Computed values

Within TASK, Ca2Sn3O8 (space group #12) is found to have a calculated difference between the minimum direct gap and the fundamental gap with the TASK functional of 0.27 eV. Within r2SCAN+rVV10, the (110) chalcopyrite CdSiAs2 surface (space group #122) is found to have an IP of 5.45 eV. Within r2SCAN+D4, GaS (space group #160) is found to have a B0 of 35 GPa. When GaS (P63/mmc) is measured, the bulk modulus is 37 GPa. SrMgSn (space group #62) was studied in r2SCAN, where its formation enthalpy equals -0.67 eV atom⁻¹. Within r2SCAN, PdAg7 (space group Fm-3m) is found to have a B0 of 113 GPa. Ba4Ta6O19 (space group #197) was studied in HSE06, where its calculated smallest direct gap equals 3.31 eV. Mg2FeNb2O8 (space group #15) was studied in r2SCAN+U, where its B0 equals 143 GPa. Within r2SCAN, CuGa3P2Se2 (space group #115) is found to have a r2SCAN electronic dielectric constant of 9.36. NaGd4S5 (space group #71) was studied in r2SCAN, where its theoretical density equals 6.12 g/cm3, its decomposition energy (negative if stable) equals -4 meV/atom, its cohesive energy equals 5.40 eV atom⁻¹ and its total DOS at the Fermi energy equals 0.29 per eV per atom. Within r2SCAN+U, NiAsO3 (space group #146) is found to have a maximum local magnetic moment of 1.70 Bohr magnetons, a Js of 0.00 T and an energy gain of the FM state over the most stable alternative spin configuration of -1 meV per magnetic atom. Nb3Cr3N (space group #227) was studied in r2SCAN, where its median-to-maximum ratio of the plasma frequencies along the three principal axes equals 1, its solar-weighted absorptance of a planar surface equals 39 %, its luminous transmittance in daylight (10 nm film) equals 14 %, its plasmonic quality factor −ε1/ε2 at 633 nm equals 0.00, its R(633 nm) equals 58 % and its difference in reflectivity between polarization directions at a wavelength of 633 nm equals 0 points. Ca6HfO8 (space group #225) was studied in Boltzmann equation in the hybrid HSE06, where its relative coherence contribution to the lattice thermal conductivity at room temperature (BTE, HSE06) equals 5.41 %, its ratio of largest to smallest principal lattice thermal conductivity at room temperature from the phonon Boltzmann equation at the HSE06 level equals 1.00, its lowest directional lattice thermal conductivity at room temperature from the Boltzmann transport equation with HSE06 equals 6.86 W/mK, its average frequency-normalised phonon broadening at room temperature at the HSE06 level equals 1.9 % and its directionally averaged HSE06 κL at room temperature equals 6.86 W/mK. Within Boltzmann transport at a constant relaxation time (r2SCAN's bands fitted to HSE06's, with spin-orbit coupling), BiRhTe (space group #198) (temperature: 600, bands: hse06, doping: 20) is found to have a S (p-type, 10²⁰ cm⁻³, 600 K, constant τ) of 234 μV K⁻¹, a p-type conductivity mass at 600 K and a doping level of 10²⁰ cm⁻³ of 0.38 m0, a complexity factor (p-type, 10²⁰ carriers/cm³, 600 K) of 7.1, a p-type PF_max (600 K, τ = 10 fs) of 57.6 μW/(cm K²), a maximum p-type power factor along the best axis at 600 K (τ = 10 fs) of 57.6 μW/(cm K²) and a best-to-worst-axis S²σ ratio at 600 K, at the hole concentration that maximizes the best-axis S²σ of 1.0. Within HSE06, Cd3ZnSe4 (space group #215) (temperature: 300) is found to have a κL along the highest-κL direction (BTE, HSE06, 300 K) of 6.88 W/mK, a mean lattice contribution to the thermal conductivity at room temperature with all elements monoisotopic (Boltzmann equation, HSE06) of 6.98 W/mK, a HSE06-BTE ratio of four-phonon to total scattering for heat-conducting modes at room temperature of 19.4 %, a phonon mean free path at 50% cumulative lattice thermal conductivity at room temperature (BTE, HSE06) of 171.9 nm, a κ_lat (a axis, 300 K, HSE06 BTE) of 6.88 W/mK and a κL along b at room temperature (BTE, HSE06) of 6.88 W/mK. CuZn3InS5 (space group #20) was studied in r2SCAN+rVV10, where its pressure dependence of the mean index of refraction d⟨n⟩/dP equals -2.74 10⁻³ per GPa, its maximum stress-optic coefficient equals 25.94 per TPa, its maximum M2 (longitudinal acoustic mode) equals 5.79 10⁻¹⁵ s³/kg and its max. Brillouin FOM (n⁷p²/ρv) equals 144.8 10⁻⁹ m² s/kg. KNa2BN2 (space group #139) was studied in G₀W₀@r2SCAN, where its calculated difference between the direct and fundamental G0W0 band gaps without excitonic effects equals 0.39 eV. Within r2SCAN, Nd3FeO6 (space group #36) is found to have a theoretical density of 6.48 g/cm3 and a decomposition energy (negative if stable) of 0 meV/atom. Within HSE06, Rb2SnTe5 (space group #140) is found to have a calculated smallest direct gap of 1.09 eV. Within r2SCAN+rVV10, SrZnF4 (space group Cmc21) is found to have a volume of 13.4 A^3/atom. In experiments on SrZnF4 (I41/a), the volume is 14.42 Å³/atom (diffraction). Within derived from AMSET without the carriers' screening of phonons (r2SCAN's bands fitted to HSE06's, with spin-orbit coupling), and from the phonons' Boltzmann equation (r2SCAN), pyrite-type MgSe2 is found to have a dimensionless figure of merit at 900 K, optimised over electron concentration, with the phonon thermal conductivity scaled from 300 K of 0.592. Within r2SCAN, tetragonal γ-LiAlO2 is found to have a max. principal κL (300 K, BTE, r2SCAN) of 21.59 W/mK. benitoite-type BaTiSi3O9 was studied in r2SCAN, where its net magnetic moment μ equals 0.00 μ_B/atom. CdBeSe2 (space group #33) was studied in AMSET (on r2SCAN's bands), where its μn (photodiode) equals 208.0 cm2/V·s and its hole mobility in the photodiode equals 26.3 cm2/V·s. Within r2SCAN, the (210) surface of Ti4Fe (space group I4/m) is found to have a surface energy per unit area of 2.00 J/m^2.